{"formula": "monoclinic Ag₄Al₇", "sg": "C2/m, #12", "case": "(311)-oriented surface", "xc": "DFT-r2SCAN", "work function [eV]": 4.27}
{"formula": "monoclinic BaGaN", "sg": "C2/m, #12", "case": "neutral N-site vacancy, N-rich conditions", "xc": "DFT-r2SCAN", "formation energy [eV]": 1.30}
{"formula": "BaZn2O3", "sg": "Cmc21", "xc": "r2SCAN+rVV10", "electrons' distance to the next band at their edge [eV]": 1.46, "holes' least distance to the next band, among the states near their edge [eV]": 0.00, "hole mass in the lightest direction [mₑ]": 1.72, "hole mass in the heaviest direction [mₑ]": 5.05, "distance from the holes' edge to the other spin's [eV]": 0.00, "holes' distance to the next band at their edge [eV]": 0.01}
{"formula": "wurtzite beryllium oxide", "case": "O interstitial", "xc": "the study of a defect (r2SCAN, against HSE06's band edges)", "defect's formation energy in mid-gap, under the growth that favours it [eV]": 5.04, "interstitial's formation energy in mid-gap, from its element [eV]": 3.94}
{"formula": "orthorhombic Ba₂CdSb₂", "sg": "Cmc2₁, #36", "case": "(011)-oriented surface", "xc": "r2SCAN+rVV10", "surface energy [J/m²]": 0.63}
{"formula": "orthorhombic Hf₂ZrSi₂", "sg": "Pmc2₁, #26", "xc": "DFT-r2SCAN", "shear modulus [GPa]": 102, "Young's modulus [GPa]": 249}
{"formula": "monoclinic Ca₇Sc₁₆RhSe₃₂", "sg": "C2/m, #12", "xc": "DFT-r2SCAN", "largest atomic moment [μB]": 0.74, "magnetisation [T]": 0.00, "lead of parallel spins over the best other order [meV per magnetic atom]": -6}
{"formula": "tetragonal TaNbN", "sg": "P4/nmm, #129", "xc": "DFT-r2SCAN", "density [g/cm³]": 12.17, "energy above competing phases [meV/atom]": 225, "cohesive energy [eV/atom]": 7.21, "states at Fermi level [per eV per atom]": 0.51}
{"formula": "hexagonal Sc₃Pd₂In₃", "sg": "P6̄2m, #189", "case": "(101̄0)-oriented surface", "xc": "DFT-r2SCAN", "work function [eV]": 4.01}
{"formula": "orthorhombic barium aluminate", "sg": "Pnma, #62", "xc": "DFT-HSE06", "calculated least direct gap [eV]": 4.41, "calculated band gap with spin-orbit coupling [eV]": 4.41, "experimental value": "BaAl2O4 (P63): band gap = 5.8 eV (approximate), optical gap = 6.5 eV (roughly, at 10 K, by ultraviolet excitation spectroscopy, on a powder)"}
{"formula": "rhombohedral zinc fluorosilicate", "sg": "R3̄, #148", "xc": "DFT-HSE06", "calculated band gap [eV]": 8.60}
{"formula": "monoclinic TiTa₂C₂", "sg": "C2/c, #15", "case": "interstitial Be", "xc": "DFT-r2SCAN", "binding energy of one added Be atom [eV]": -0.65, "volume that one added Be atom takes up [Å³]": 6.9, "change of the cell's net moment with one Be atom added [μB]": 0.00}
{"formula": "monoclinic Sr₂MgTeO₆", "sg": "C2/m, #12", "xc": "r2SCAN+rVV10", "formation energy [eV per atom]": -2.63}
{"formula": "InMo₆S₈ Chevrel phase", "xc": "DFT-r2SCAN", "density [g/cm³]": 5.65, "energy above competing phases [meV/atom]": 13, "cohesive energy [eV/atom]": 4.76, "states at Fermi level [per eV per atom]": 0.48}
{"formula": "orthorhombic BaErCuS₃", "sg": "Cmcm, #63", "xc": "DFT-HSE06", "remark": "4f moments left out", "net magnetic moment [μB per atom]": 0.00}
{"formula": "rhombohedral CsYSe₂", "sg": "R3̄m, #166", "case": "(101̄4)-oriented surface", "xc": "DFT-r2SCAN", "ionization potential [eV]": 4.47}
{"formula": "orthorhombic BaSi₆ON₈", "sg": "Imm2, #44", "xc": "DFT-r2SCAN", "density [g/cm³]": 3.77, "energy above competing phases [meV/atom]": -9, "cohesive energy [eV/atom]": 5.99}
{"formula": "Bi2O2Se", "sg": "I4/mmm", "xc": "optB86b-vdW", "calculated band gap [eV]": 0.44}
{"formula": "orthorhombic aluminum niobate", "sg": "Pbcn, #60", "xc": "DFT-r2SCAN", "density [g/cm³]": 5.07, "energy above competing phases [meV/atom]": 17, "cohesive energy [eV/atom]": 6.64}
{"formula": "orthorhombic ZrOsSi", "sg": "Pnma, #62", "xc": "DFT-r2SCAN", "density [g/cm³]": 10.58, "energy above competing phases [meV/atom]": -106, "cohesive energy [eV/atom]": 7.04, "states at Fermi level [per eV per atom]": 0.14}
{"formula": "antiperovskite Nd₃AlC", "case": "(221)-oriented surface", "xc": "DFT-r2SCAN", "surface energy [J/m²]": 1.01}
{"formula": "orthorhombic KCuHfS₃", "sg": "Cmcm, #63", "xc": "r2SCAN+rVV10", "volume [Å³ per atom]": 20.8}
{"formula": "Sr4Al6O12Te", "sg": "I-43m", "xc": "DFT-r2SCAN", "shear modulus [GPa]": 39, "Young's modulus [GPa]": 101}
{"formula": "tetragonal FeBe₃Cd₄Sn₈P₁₆", "sg": "I4̄, #82", "xc": "DFT-r2SCAN", "net magnetic moment [μB per atom]": 0.00}
{"formula": "tetragonal TiTa₄Nb₄", "sg": "I4/mmm, #139", "case": "(301)-oriented surface", "xc": "r2SCAN+rVV10", "work function [eV]": 4.76}
{"formula": "Cd2ZnSe2S", "sg": "Cmc21", "xc": "DFT-HSE06", "calculated least direct gap [eV]": 2.03}
{"formula": "orthorhombic Nb₇B₆C₃", "sg": "Cmmm, #65", "xc": "DFT-r2SCAN", "volume [Å³ per atom]": 10.6, "experimental value": "volume = 10.53 Å³/atom (diffraction)"}
{"formula": "monoclinic La₄Al₂O₉", "sg": "P2₁/c, #14", "xc": "derived from HSE06, and from the study of self-trapping (r2SCAN, with the carrier's self-interaction removed), with any spin-orbit correction", "calculated band gap, with any spin-orbit shift, less the depth of the self-trapped hole's level [eV]": 4.01}
{"formula": "Mg31Ru32AsP32", "sg": "Cm", "xc": "DFT-r2SCAN", "net magnetic moment [μB per atom]": 0.00}
{"formula": "Sb2S", "sg": "P-3m1", "xc": "optB86b-vdW", "net magnetic moment [μB per atom]": 0.00}
{"formula": "tetragonal Ga₂TeSe₂", "sg": "I4₁md, #109", "case": "(110)-oriented surface", "xc": "r2SCAN+rVV10", "remark": "may be polar", "surface energy [J/m²]": 0.71}
{"formula": "cubic Ba₄GeP₄", "sg": "P4̄3n, #218", "case": "(211)-oriented surface", "xc": "r2SCAN+rVV10", "surface energy [J/m²]": 0.84}